DFT results

We ran DFT (r2SCAN) on PtPdTe$_3$Se (P3m1, trigonal) (remark: without LO-TO splitting) and found that its highest optical phonon frequency at Γ is 194 cm-1.

We ran DFT (LDA) on MgNi2Al (P63/mmc) (remark: without LO-TO splitting) and found that its highest optical phonon frequency at Γ is 373 cm-1.

We ran PET-OMat-S (machine-learned potential) on Ti3WAl2 (P4/mmm) (remark: without LO-TO splitting) and found that its highest optical phonon frequency at Γ is 312 cm-1.

When In3GaTe4 (P3m1) is calculated with PET-OMat-S+D3(BJ) (machine-learned potential) (remark: without LO-TO splitting), the highest optical phonon frequency at Γ is 234 cm-1.

We ran DFT (PBEsol) on the Na-Ga-Bi compound NaGaBi (C2/m, monoclinic) (remark: without LO-TO splitting) and found that its highest optical phonon frequency at Γ is 196 cm-1.

We ran DFT (PBEsol) on Mo2B (P-31m) (remark: without LO-TO splitting) and found that its highest optical phonon frequency at Γ is 718 cm-1.

We ran vdW-DF-cx on the tin lead cadmium sulfide Sn$_2$PbCdS$_4$ (Cmmm, orthorhombic) (remark: without LO-TO splitting) and found that its highest optical phonon frequency at Γ is 244 cm-1.

When CaCdCu4O6 (Pmm2) is calculated with MACE-MPA-0 (machine-learned potential) (remark: without LO-TO splitting), the highest optical phonon frequency at Γ is 555 cm-1.

We ran DFT (PBEsol) on the W-Ru-Co compound W$_2$Ru$_5$Co (Amm2, orthorhombic) (remark: without LO-TO splitting) and found that its highest optical phonon frequency at Γ is 262 cm-1.

We ran DFT (r2SCAN) on cobalt monoboride (P6$_3$/mmc, hexagonal) (remark: without LO-TO splitting) and found that its highest optical phonon frequency at Γ is 759 cm-1.

We ran SevenNet-l3i5 (machine-learned potential) on NbSnAs (P4/nmm) (remark: without LO-TO splitting) and found that its highest optical phonon frequency at Γ is 241 cm-1.

We ran MACE-MPA-0 (machine-learned potential) on the Ni-Zn-Pb compound Ni$_6$ZnPb (P-6m2, hexagonal) (remark: without LO-TO splitting) and found that its highest optical phonon frequency at Γ is 236 cm-1.

When AlIn$_5$P$_4$Sb$_2$ (Cm, monoclinic) is calculated with MACE-MPA-0 (machine-learned potential) (remark: without LO-TO splitting), the highest optical phonon frequency at Γ is 398 cm-1.

When PbFe$_4$As$_{10}$O$_{22}$ (P-1, triclinic) (under biaxial strain of +1% in the (001) plane, other dimensions fixed) is calculated with r²SCAN+rVV10 (remark: not the ground state; without LO-TO splitting), the highest optical phonon frequency at Γ is 803 cm-1.

We ran SevenNet-l3i5 (machine-learned potential) on Rb$_2$ZnCl$_2$Br$_2$ (I4/mmm, tetragonal) (remark: without LO-TO splitting) and found that its highest optical phonon frequency at Γ is 160 cm-1.

We ran PET-MAD-S 1.6 (machine-learned potential) on the indium palladium boride In$_2$Pd$_6$B (Fm-3m, cubic) (remark: without LO-TO splitting) and found that its highest optical phonon frequency at Γ is 572 cm-1.

When Sr3In2O5Se (P4/mmm) is calculated with DFT (PBEsol) (remark: without LO-TO splitting), the highest optical phonon frequency at Γ is 685 cm-1.

We ran MACE-MPA-0 (machine-learned potential) on Nb7Si (I4/mmm) (remark: without LO-TO splitting) and found that its highest optical phonon frequency at Γ is 255 cm-1.

When the Mn-Rh-Ni compound MnRhNi$_6$ (Fmmm, orthorhombic) is calculated with MACE-MPA-0 (machine-learned potential) (remark: without LO-TO splitting), the highest optical phonon frequency at Γ is 251 cm-1.

When CoAl$_2$SO$_8$ (Cmmm, orthorhombic) is calculated with SevenNet-l3i5 (machine-learned potential) (remark: without LO-TO splitting), the highest optical phonon frequency at Γ is 824 cm-1.

When C5H5FBrN (P21/m) is calculated with rVV10 (remark: without LO-TO splitting), the highest optical phonon frequency at Γ is 3177 cm-1.

When the yttrium platinum germanide YPt$_2$Ge$_2$ (P4/nmm, tetragonal) is calculated with CHGNet 0.3.0 (machine-learned potential) (remark: without LO-TO splitting), the highest optical phonon frequency at Γ is 202 cm-1.

When the Cr-Ru-Sn compound CrRu$_6$Sn (P4/mmm, tetragonal) is calculated with PET-OMat-S (machine-learned potential) (remark: without LO-TO splitting), the highest optical phonon frequency at Γ is 210 cm-1.

When Na$_2$FeC$_5$N$_6$H$_4$O$_3$ (Pnnm, orthorhombic) (-1% equibiaxial strain in (001)) is calculated with DFT (PBEsol) (remark: without LO-TO splitting), the highest optical phonon frequency at Γ is 3674 cm-1. In experiments on unstrained Na2FeC5N6H4O3 (Pnnm), the highest zone-centre phonon is 3630 cm⁻¹ (FTIR).

We ran DFT (PBEsol) on wurtzite cadmium oxide (-1% [11-20] uniaxial strain) (remark: without LO-TO splitting) and found that its highest optical phonon frequency at Γ is 436 cm-1. When unstrained CdO (rocksalt, Fm-3m) is measured, the highest zone-centre phonon is 262 cm⁻¹ (infrared measurements).

When Li$_2$TeI$_6$ (R-3, rhombohedral) is calculated with rVV10 (remark: without LO-TO splitting), the highest optical phonon frequency at Γ is 221 cm-1.

When the Cs-Na-Bi compound CsNa$_2$Bi (Fm-3m, cubic) is calculated with PBEsol+D3 (remark: without LO-TO splitting), the highest optical phonon frequency at Γ is 151 cm-1.

When ordered Sc$_{0.5}$Ga$_{0.5}$N (R-3m, rhombohedral) is calculated with DFT (PBEsol) (remark: without LO-TO splitting), the highest optical phonon frequency at Γ is 638 cm-1.

When the Ti-V-Sn compound Ti$_2$VSn (Cmcm, orthorhombic) is calculated with MACE-MPA-0 (machine-learned potential) (remark: without LO-TO splitting), the highest optical phonon frequency at Γ is 229 cm-1.

When the Co-Cu-Al compound CoCu$_3$Al$_4$ (P4/mmm, tetragonal) is calculated with MACE-MPA-0 (machine-learned potential) (remark: without LO-TO splitting), the highest optical phonon frequency at Γ is 343 cm-1.

We ran vdW-DF-C09 on SbGaSeTe$_2$ (R3m, rhombohedral) (remark: without LO-TO splitting) and found that its highest optical phonon frequency at Γ is 190 cm-1.

When the La-Zn-Ga compound La$_2$Zn$_5$Ga$_3$ (P-4m2, tetragonal) is calculated with hybrid DFT (HSE06) (remark: without LO-TO splitting), the highest optical phonon frequency at Γ is 215 cm-1.